Q: What does r²SCAN+rVV10 give for MoTe$_{2}$O$_{7}$ (Pmn2$_{1}$)?
A: The static dielectric constant κ is 20.1.

Q: What does HSE give for ZnHfTa$_{2}$O$_{8}$ (C2/c)?
A: The static dielectric constant κ is 22.2.

Task: estimate the PBEsol+U result for La2MgIrO6 (P21/c).
Answer: static dielectric constant κ 21.7

Task: estimate the r²SCAN result for Al$_{2}$O$_{2}$(TeO$_{3}$) (P$\bar{1}$).
Answer: static dielectric constant κ 9.1

As measured, BiAlO3 (rhombohedral, R3c) has a static permittivity of 94.2 (ceramic, 298 K).
Task: estimate the r²SCAN result for BiAlO$_{3}$ (R$\bar{3}$).
Answer: static dielectric constant κ 7.3

Q: What does r²SCAN give for BaSr5V2O8(AsO4)2 (P-1)?
A: The static dielectric constant κ is 20.7.

Q: What does r²SCAN give for Sc2ZrO5 (C2/c)?
A: The static dielectric constant κ is 21.8.

Task: estimate the HSE result for Ca2HfZrO6 (P21/c).
Answer: static dielectric constant κ 32.9

Q: What does r²SCAN give for Sc2HfO5 (P-1)?
A: The static dielectric constant κ is 20.5.

Q: What does HSE give for BaBi$_{6}$O$_{4}$(PO$_{4}$)$_{4}$ (P$\bar{1}$)?
A: The static dielectric constant κ is 33.1.

Task: estimate the r²SCAN result for Ba3Y2Ag2O5Te2 (Cmc21).
Answer: static dielectric constant κ 25.3

Measurements on Ca(Dy0.5Ta0.5)O3 (alloy, perovskite, P21/c) find a static permittivity of 30 (ceramic, microwave frequency).
Task: estimate the r²SCAN result for Ca2DyTaO6 (Pc).
Answer: static dielectric constant κ 38.5

Q: What does r²SCAN give for BaCaH4 (P4/nmm)?
A: The static dielectric constant κ is 9.5.

Task: estimate the HSE result for Nd6O20P4Pb (P-1).
Answer: static dielectric constant κ 20.3

Q: What does HSE give for Sr$_{2}$ZrSnSi$_{2}$O$_{10}$ (P$\bar{1}$)?
A: The static dielectric constant κ is 14.5.

Q: What does HSE give for LuHfTaO$_{6}$ (Pc)?
A: The static dielectric constant κ is 18.6.

Experiment gives NdAlO3 (R-3c) a static permittivity of 21.9 (powder, dielectric measurement at 5 MHz).
Task: estimate the r²SCAN result for neodymium aluminum oxide (NdAlO$_{3}$) (Imma).
Answer: static dielectric constant κ 22.2

Task: estimate the r²SCAN result for Sr$_{2}$PbBi$_{2}$Si$_{3}$O$_{12}$ (P$\bar{1}$).
Answer: static dielectric constant κ 16.7

Task: estimate the HSE result for LuScAl$_{2}$O$_{6}$ (Pmn2$_{1}$).
Answer: static dielectric constant κ 17.3

Task: estimate the r²SCAN result for SmTaO4 (C2/c).
Answer: static dielectric constant κ 19.1

Q: What does r²SCAN give for LaHfTaO6 (P312)?
A: The static dielectric constant κ is 24.1.

In experiments on NdScO3 (Pnma), the static permittivity is 27 (perovskite, polycrystal).
Q: What does r²SCAN give for NdScO3 (Pnma)?
A: The static dielectric constant κ is 23.8.

Q: What does r²SCAN give for Hf$_{3}$ZrO$_{8}$ (P$\bar{4}$2m)?
A: The static dielectric constant κ is 74.7.

Q: What does r²SCAN give for Ba$_{4}$Au$_{2}$Sc$_{2}$HfO$_{8}$ (I4/mmm)?
A: The static dielectric constant κ is 24.1.